* Ag$_5$Lu$_2$O$_6$ [P$\bar{3}$1m]: DFT (r2SCAN) net spin moment 0.06 μB/atom
* B2 IrAl: DFT (r2SCAN) G 131 GPa, modulus of elasticity 335 GPa
* TiCuAl [Amm2], without spin polarization: DFT (r2SCAN) density 5.32 g/cm³, energy of cohesion 4.35 eV/atom, DOS at the Fermi level 1.305 per eV per atom
* Rb$_5$Br$_7$ [P2/m]: DFT (r2SCAN) density 3.24 g/cm³, E$_{compound}$ − E$_{competing}$ phases 12 meV atom⁻¹, energy of cohesion 2.76 eV/atom
* Li$_4$Co$_3$O$_2$(PO$_4$)$_2$ [C2]: r2SCAN+U formation enthalpy -2.12 eV/atom
* MgTeO4 [P21/c]: DFT (r2SCAN) formation enthalpy -1.77 eV/atom
* Lu2AgNbO6 [R3]: hybrid DFT (HSE06) computed VBM–CBM gap 4.42 eV
* KBH$_4$ [F$\bar{4}$3m]: DFT (r2SCAN) formation enthalpy -0.43 eV/atom [experimental value: formation enthalpy -227 kJ/mol (cubic, 298 K)]
* SrAu$_2$ [P6/mmm]: DFT-PBE V/N 26.2 Å3/atom [experimental value: SrAu2 (Imma): volume 24.15 Å³/atom (diffraction)]
* Na4EuSi2Te6 [C2]: DFT-PBE density 4.23 g/cm³, E$_{compound}$ − E$_{competing}$ phases -4 meV atom⁻¹, energy of cohesion 3.08 eV/atom [experimental value: Na4EuSi2Te6 (phase not stated): density 4.355 g/cm³ (X-ray density)]
* TlAg$_3$O$_3$ [Pbcm]: DFT (r2SCAN) computed VBM–CBM gap 0.00 eV
* tetragonal GdO(OH): DFT (r2SCAN) highest magnetic moment on any atom 6.86 μ_B, saturation magnetisation μ_0M_s 0.00 T, energy of the lowest non-ferromagnetic order relative to the ferromagnetic state -3 meV per magnetic atom
* YCu$_4$Au [F$\bar{4}$3m]: DFT (r2SCAN) formation enthalpy -0.34 eV/atom
* Mg$_2$Ni$_3$Al [R$\bar{3}$m]: DFT (r2SCAN) G 73 GPa, modulus of elasticity 182 GPa
* cubic SrHfO3 [Pm-3m]: DFT (r2SCAN) density 7.47 g/cm³, E$_{compound}$ − E$_{competing}$ phases 39 meV atom⁻¹, energy of cohesion 6.95 eV/atom [experimental value: SrHfO3 (orthorhombic perovskite, Pnma): density 7.6 g/cm³]
* ScNi$_4$B [P6/mmm]: DFT (r2SCAN) G 85.2 GPa, modulus of elasticity 222 GPa